{"compound": "eta-AuSn4", "space_group": "Ccce", "method": "r2SCAN+D3(BJ)+SOC", "V/N [Å³/atom]": 25, "lab value": "AuSn4 (Aea2): volume = 24.84 Å³/atom (diffraction)"}
{"compound": "TaW4", "space_group": "R-3m", "system": "+1% biaxial strain in the (11-20) plane", "method": "PET-OMAD-S (machine-learned potential)", "V/N [Å³/atom]": 16}
{"compound": "Rh2O3(II)-type indium oxide", "system": "+1.5% (010) biaxial strain", "method": "PBE0-1/3", "V/N [Å³/atom]": 12, "lab value": "unstrained In2O3 (R-3c): volume = 12.61 Å³/atom (diffraction)"}
{"compound": "Sn3SeTe2", "space_group": "C2/m", "method": "N12", "V/N [Å³/atom]": 30}
{"compound": "Zn2CdHgS3Se", "space_group": "Pm", "system": "-1.2% biaxial strain in the (001) plane", "method": "HSE06", "V/N [Å³/atom]": 23}
{"compound": "CsLuS2", "space_group": "R-3m", "method": "PBEsol", "V/N [Å³/atom]": 27}
{"compound": "Mg4Ga4P3N", "space_group": "I4mm", "method": "HSE06", "V/N [Å³/atom]": 18}
{"compound": "ordered Sr0.5Ca0.5Te", "space_group": "P4/mmm", "method": "r2SCAN", "V/N [Å³/atom]": 35}
{"compound": "TaW2", "space_group": "Fd-3m", "method": "HSE06", "V/N [Å³/atom]": 17}
{"compound": "ScZrRh2", "space_group": "Fm-3m", "method": "PBEsol", "V/N [Å³/atom]": 17}
{"compound": "HfMoZn4", "space_group": "F-43m", "method": "r2SCAN", "V/N [Å³/atom]": 15}
{"compound": "Ga3AlP3N", "space_group": "Pm", "method": "HSE06", "V/N [Å³/atom]": 18}
{"compound": "BeMgCd2Se4", "space_group": "P-42m", "method": "r2SCAN", "V/N [Å³/atom]": 25}
{"compound": "ordered Ba0.5Sr0.5Cd2N2", "space_group": "C2/m", "method": "HSEsol", "V/N [Å³/atom]": 17}
{"compound": "BeO (beryllium oxide)", "space_group": "P42/mnm", "method": "r2SCAN+D3(BJ)", "V/N [Å³/atom]": 7, "lab value": "volume = 6.97 Å³/atom (diffraction)"}
{"compound": "ZrAuIn", "space_group": "F-43m", "method": "r2SCAN", "V/N [Å³/atom]": 23}
{"compound": "ordered Nb0.75Ta0.25", "space_group": "Fm-3m", "method": "LDA", "V/N [Å³/atom]": 17}
{"compound": "ordered Sn0.5Ge0.25Si0.25O2", "space_group": "Imm2", "method": "PET-MAD-S 1.6 (machine-learned potential)", "V/N [Å³/atom]": 10}
{"compound": "ordered In0.25Al0.75Sb", "space_group": "Pmm2", "method": "PBEsol", "V/N [Å³/atom]": 30}
{"compound": "Pd3TeS3Se2", "space_group": "Cm", "method": "r2SCAN+D3(BJ)+SOC", "V/N [Å³/atom]": 19}
{"compound": "CaFeOS", "space_group": "P21", "system": "-1.2% (100) biaxial strain", "method": "PET-OMat-S+D3(BJ) (machine-learned potential)", "V/N [Å³/atom]": 18, "lab value": "unstrained CaFeOS (P63mc): volume = 17.29 Å³/atom (293 K, diffraction)"}
{"compound": "ordered La3Al1.5Ga0.5Ge", "space_group": "C2", "method": "PBEsol", "V/N [Å³/atom]": 27}
{"compound": "Cu3NbS2Te2", "space_group": "Cmm2", "method": "PET-OMAD-S (machine-learned potential)", "V/N [Å³/atom]": 23}
{"compound": "InS (indium monosulfide)", "space_group": "I4/mmm", "method": "MACE-MPA-0 (machine-learned potential)", "V/N [Å³/atom]": 29, "lab value": "InS (Pnnm): volume = 23.29 Å³/atom (diffraction)"}